{"formula": "LiGaAsCl", "sg": "I212121", "xc": "r²SCAN", "mean electronic dielectric constant ε_∞": 5.622}
{"formula": "ZrHf2N4", "sg": "R3m, #160", "xc": "r²SCAN", "mean electronic dielectric constant ε_∞": 8.345, "zero-frequency electronic refractive index (directional average)": 2.889}
{"formula": "ScAlN2", "sg": "P4/mmm, #123", "xc": "PW91", "remark": "doubtful", "mean electronic dielectric constant ε_∞": 9.252, "zero-frequency electronic refractive index (directional average)": 3.042}
{"formula": "KTaO3", "sg": "Pm-3m, #221", "case": "uniaxial [111] strain of -1.5%", "xc": "PBE", "mean electronic dielectric constant ε_∞": 5.489, "zero-frequency electronic refractive index (directional average)": 2.343, "optical anisotropy Δn (n_e − n_o)": -0.015, "measured": "unstrained KTaO3 (Pm-3m): electronic permittivity 4.3 (single crystal, infrared reflectivity); unstrained KTaO3 (cubic, Pm-3m): refractive index 2.24 (single crystal, at 623 nm)"}
{"formula": "InGaAl2N4", "sg": "P-42m", "case": "+6.75% shear strain between [110] and [001]", "xc": "PBE+D3(BJ)", "mean electronic dielectric constant ε_∞": 5.689, "zero-frequency electronic refractive index (directional average)": 2.385}
{"formula": "B1 KCl", "xc": "PBE+D3(BJ)", "mean electronic dielectric constant ε_∞": 2.347, "zero-frequency electronic refractive index (directional average)": 1.532, "optical anisotropy Δn (n_e − n_o)": 0.000, "measured": "electronic permittivity 2.2 (rock salt), refractive index 1.49 (at 1064 nm)"}
{"formula": "Hf2Si3C5", "sg": "R3m, #160", "xc": "PBE", "remark": "doubtful", "mean electronic dielectric constant ε_∞": 11.94, "zero-frequency electronic refractive index (directional average)": 3.456}
{"formula": "Zn4SeS3", "sg": "P-43m, #215", "xc": "PBEsol+D3(BJ)", "mean electronic dielectric constant ε_∞": 6.441, "zero-frequency electronic refractive index (directional average)": 2.538, "optical anisotropy Δn (n_e − n_o)": 0.000}
{"formula": "wurtzite LiCl", "xc": "PBEsol", "mean electronic dielectric constant ε_∞": 2.492, "measured": "LiCl (phase not stated): electronic permittivity 2.78 (4 K)"}
{"formula": "Cd4SeS3", "sg": "P-43m, #215", "xc": "PBEsol+D3(BJ)", "remark": "doubtful", "mean electronic dielectric constant ε_∞": 7.388, "zero-frequency electronic refractive index (directional average)": 2.718, "measured": "CdSe0.25S0.75 (alloy, P63mc): refractive index 2.32 (film, transmission)"}
{"formula": "SrTiN2", "sg": "P4/nmm, #129", "case": "at 5 GPa", "xc": "PBEsol", "remark": "doubtful", "mean electronic dielectric constant ε_∞": 10.27, "zero-frequency electronic refractive index (directional average)": 3.204}
{"formula": "zincblende BP", "sg": "F-43m, #216", "case": "+0.75% (001) biaxial strain", "xc": "LDA", "mean electronic dielectric constant ε_∞": 9.189, "measured": "unstrained BP (zinc-blende, F-43m): electronic permittivity 8.2"}
{"formula": "MgZnO2", "sg": "P3m1, #156", "case": "-1% (10-10) biaxial strain", "xc": "r2SCAN+D4", "mean electronic dielectric constant ε_∞": 3.723, "zero-frequency electronic refractive index (directional average)": 1.930}
{"formula": "InAl2PAs2", "sg": "I-4m2, #119", "xc": "PBEsol", "remark": "doubtful", "mean electronic dielectric constant ε_∞": 10.34, "zero-frequency electronic refractive index (directional average)": 3.216}
{"formula": "Al4PAs3", "sg": "Pmm2", "xc": "PBEsol", "remark": "doubtful", "mean electronic dielectric constant ε_∞": 9.265, "zero-frequency electronic refractive index (directional average)": 3.044}
{"formula": "tausonite (SrTiO3)", "case": "uniaxial [001] strain of -1.5%", "xc": "LDA", "mean electronic dielectric constant ε_∞": 6.271, "measured": "unstrained SrTiO3 (Pm-3m): electronic permittivity 6.1 (refractive index squared)"}
{"formula": "Cs3Bi2Br9", "sg": "P-3m1, #164", "xc": "PBEsol", "mean electronic dielectric constant ε_∞": 4.198, "zero-frequency electronic refractive index (directional average)": 2.049, "optical anisotropy Δn (n_e − n_o)": -0.002}
{"formula": "YAuO2", "sg": "P6_3/mmc, #194", "case": "under biaxial strain of +3% in the (0001) plane, other dimensions fixed", "xc": "LDA", "mean electronic dielectric constant ε_∞": 5.301, "zero-frequency electronic refractive index (directional average)": 2.302, "optical anisotropy Δn (n_e − n_o)": -0.035}
{"formula": "TiSiC2", "sg": "P6_3mc, #186", "case": "uniaxial [0001] strain of +3%", "xc": "PBE", "remark": "doubtful", "mean electronic dielectric constant ε_∞": 13.11, "zero-frequency electronic refractive index (directional average)": 3.621}
{"formula": "CsPbBr2I", "sg": "P4/mmm, #123", "case": "ε = +1.6% along [110], all other strain components zero", "xc": "PBEsol", "remark": "doubtful: the k-mesh, or the interpolation on it, may be too coarse", "mean electronic dielectric constant ε_∞": 4.510, "zero-frequency electronic refractive index (directional average)": 2.124}
{"formula": "W2Mo2S3Se5", "sg": "P3m1, #156", "case": "at 2 GPa", "xc": "PBE+D3(BJ)", "remark": "doubtful", "mean electronic dielectric constant ε_∞": 13.80}
{"formula": "MgZnTe2", "sg": "P3m1, #156", "xc": "PBEsol", "remark": "doubtful", "mean electronic dielectric constant ε_∞": 7.224, "zero-frequency electronic refractive index (directional average)": 2.688}
{"formula": "CuP2", "sg": "P2_1/c, #14", "xc": "r²SCAN", "remark": "doubtful", "mean electronic dielectric constant ε_∞": 14.52, "zero-frequency electronic refractive index (directional average)": 3.810, "measured": "CuP2 (monoclinic, P21/c): electronic permittivity 10.5 (film, 300 K, spectroscopic ellipsometry)"}
{"formula": "alpha-Li3N", "xc": "PBEsol", "remark": "doubtful", "mean electronic dielectric constant ε_∞": 5.979, "zero-frequency electronic refractive index (directional average)": 2.445, "measured": "refractive index 2.12 (at 589 nm, only one index listed)"}